First-principles data

* rock-salt CdTe [Fm-3m]: PBEsol mass density 7.442 g/cm³, unit-cell parameter a 5.984 Å, average distance from the Cd site to its 6 nearest neighbors 2.992 Å [measured: CdTe (cubic, F-43m): density = 5.86 g/cm³]
* TaAlN2 [P-6]: PET-OMat-S (machine-learned potential) minimum optical phonon frequency ω_min at the Γ point (imaginary modes negative) 128.0 cm-1
* SrAuSi3 [I4mm]: r²SCAN density of states within about 0.2 eV of the Fermi energy 0.228 states/eV per atom
* tetragonal BaFe2As2 [I4/mmm], +2% uniaxial deformation along [110]: PBE (remark: doubtful) unit-cell parameter a 4.003 Å, c-axis lattice parameter 12.44 Å, mass density 6.649 g/cm³, mean nearest-neighbor separation 2.541 Å, shortest As nearest-neighbour distance 2.326 Å, longest center-to-vertex distance in the As coordination polyhedron 2.326 Å [measured: unstrained BaFe2As2 (I4/mmm): a = 3.963 Å]
* ilmenite-type CaSnO3, uniaxially strained by +1% along [0001], zero transverse strain: MS2 calculated electronic band gap 3.4 eV [measured: unstrained CaSnO3 (R-3): band gap = 4.4 eV (powder, optical absorption)]
* ordered AlAs0.5Sb0.5 [R3m]: PBEsol mean atomic volume 26 Å3/atom
* NbMoS4 [Pm]: PBE+D3(BJ) mean atomic volume 18 Å3/atom
* HfZr4CN4 [R3m], +3% (0001) biaxial strain: rSCAN density of states within about 0.2 eV of the Fermi energy 0.298 states/eV per atom